Calculated properties

Rh₆InAl₄Sn(001) slab (P4/mmm) by RPA, on RPBE's structures => CO adsorption energy (RPA) -1.70 eV
Na₂W₂O₇ (sodium ditungstate) (Cmce) by r2SCAN meta-GGA => V/N 14.3 Å³ per atom [observed: volume = 14.36 Å³/atom (diffraction)]